Sn3Ge2Si (space group Cm); PET-OMat-S (machine-learned potential); volume 29 Å³/atom
NbTaTi2Si4 (space group Pmm2); PET-MAD-S 1.6 (machine-learned potential); volume 15 Å³/atom
zinc-blende NbN (space group F-43m); revTPSS; volume 14 Å³/atom [experimental value: NbN (Fm-3m): volume = 10.50 Å³/atom (diffraction)]
LuScTa2O8 (space group P2), -2% uniaxial strain along [001]; DFT-PBEsol; volume 12 Å³/atom